Crystal & Symmetry & System & measured & Functional & Remark & Result \\
\hline
AlRu$_2$Nb & No. 225 & - & volume 14.43 Å³/atom (diffraction) & HISS & - & volume 14 Å³/atom \\
TaW2 & Cmcm & on the lattice of TaNb2 & - & HSEsol+SOC & - & calculated band gap 0.0 eV \\
HgPbS$_2$ & No. 26 & - & - & HSE03 & - & volume 30 Å³/atom \\
LiHSe & No. 9 & +1.6% uniaxial strain along [001] & - & LAK & - & calculated band gap 3.4 eV \\
Ru$_3$NbTaLa & No. 139 & - & - & PET-OMat-S (machine-learned potential) & - & volume 18 Å³/atom \\
SnCuTe$_2$ & No. 166 & - & - & r2SCAN meta-GGA & - & phonon-limited resistivity at 300 K 26 μΩ cm \\
Ta2AgAl & I4/mmm & - & - & EAM (force field) & doubtful: it relaxed to a cell whose proportions differ from the given one's by over 8% & volume 18 Å³/atom \\
GeSi10C & P3m1 & +1.5% biaxial strain in the (11-20) plane, other dimensions held & - & GGA-PBEsol & doubtful: differences from other cells or methods may come from unequal k-meshes, smearings or other settings; without LO-TO splitting & top optical phonon 704 cm-1 \\
VMnInBr$_6$ & No. 149 & - & - & HSE06 hybrid DFT & - & calculated band gap 0.0 eV \\
RuAsSe & No. 14 & - & - & HSE06 hybrid DFT & - & calculated smallest direct gap 1.686 eV \\
CdHg2TeSSe & P21 & - & - & GGA-PBEsol & - & volume 29 Å³/atom \\
CuCoW$_2$ & No. 25 & on the lattice of W2CoPt & - & r2SCAN meta-GGA & - & density of states within about 0.2 eV of the Fermi level 0.763 states/eV per atom; mean Fermi velocity 3.428 10⁵ m/s; Drude plasma energy (mean over directions) 4.636 eV; resistivity times mean free path, ρλ (mean over directions) 9.536 10⁻¹⁶ Ω m² \\
BaB$_2$GeO$_6$ & No. 148 & - & - & r²SCAN+D3(BJ) & doubtful & hole mass (harmonic mean over directions) 2.226 m_e \\
Al$_3$Zn$_2$ & No. 166 & - & - & SevenNet-0 (machine-learned potential) & - & bulk modulus 62 GPa \\
Ag$_4$CaP$_2$ & No. 65 & at 10 GPa & - & HISS & - & volume 17 Å³/atom \\
Al$_6$N$_2$P$_3$As & No. 156 & - & - & HSE06 hybrid DFT & - & bulk modulus 104 GPa \\